Calculated properties

* NaSbTe2 (space group R-3m): GLLB-SC computed bandgap Eg from the GLLB-SC potential 1.42 eV [measured: NaSbTe2 (alloy, Fm-3m): band gap = 0.47 eV]
* lithium strontium gallium nitride (LiSrGaN2) (space group P21/c): GLLB-SC computed bandgap Eg from the GLLB-SC potential 3.66 eV